Simulation summary

| compound | symmetry | case | expt. | theory | average volume per atom [Å^3/atom] |
|---|---|---|---|---|---|
| NbO4V | Cmmm | +0.75% uniaxial strain along [001] | - | MACE-MPA-0 (machine-learned potential) | 12 |
| Au3SSe3V | R3m | - | - | PBE | 27 |
| tetragonal strontium zirconate | - | - | SrZrO3 (Pnma): volume 13.79 Å³/atom (diffraction) | PBE | 14 |
| NbO10Ta2V | Pm | -1.5% uniaxial strain along [001] | - | PBE | 14 |
| 3R-MoS2 | R3m | +1.6% uniaxial strain along [11-20] | unstrained MoS2 (R3m): volume 17.73 Å³/atom (diffraction) | PBE+D3(BJ) | 17 |
| B2 MnNi | - | -2% biaxial strain in the (001) plane | unstrained MnNi (Pm-3m): volume 13.23 Å³/atom (diffraction) | MEAM (force field) | 12 |
| 3R-CuLaO2 | - | - | volume 18.10 Å³/atom (diffraction) | PBE | 18 |
| L10 GaTi | - | - | - | rSCAN | 15 |
| ordered Ge0.75Sn0.25 | C2/m | - | - | PBEsol | 26 |
| calcium hydride (CaH2) | Fm-3m | at 4.5 GPa | CaH2 (Pnma) at ambient pressure: volume 11.98 Å³/atom (diffraction) | vdW-DF-C09 | 12 |
| ordered Ga0.8Al0.2As | I-4 | - | - | PBEsol | 23 |
| titanium (Ti) | Im-3m | - | volume 17.68 Å³/atom (298 K, diffraction) | LDA | 16 |
| GaInS6Sc2 | P-6m2 | - | - | MACE-MPA-0 (machine-learned potential) | 22 |
| Cu2In2SSe3 | C2 | +3% biaxial strain in the (100) plane | - | LDA | 23 |
| ordered In0.4Al0.6As | R3m | - | - | GFN1-xTB (tight binding) | 24 |
| Ga2PAs | P3m1 | -1.5% biaxial strain in the (0001) plane | - | PBEsol | 21 |
| Cr2Ni4Si7Ti2 | I4/mmm | - | - | PBE | 12 |
| delafossite copper tantalum nitride | - | -2.4% biaxial strain in the (0001) plane | unstrained CuTaN2 (R-3m): volume 12.38 Å³/atom (293 K, diffraction) | MACE-MPA-0 (machine-learned potential) | 12 |
| fluorite-type Ga2Pt | - | +0.8% biaxial strain in the (001) plane | unstrained Ga2Pt (Fm-3m): volume 17.21 Å³/atom (diffraction) | vdW-DF-cx | 18 |
| Ga4AlP2As3 | R3m | -0.5% biaxial strain in the (0001) plane | - | LDA | 21 |
| Ca2SnO4 | Pbam | - | volume 13.02 Å³/atom (diffraction) | rigid-ion Morse (force field) | 13 |
| O8Si3Ti | C2 | - | - | rigid-ion Morse (force field) | 15 |
| In4PN3 | P-43m | - | - | GFN1-xTB (tight binding) | 20 |
| Hg6SSe4Te | P3m1 | - | - | PBE | 31 |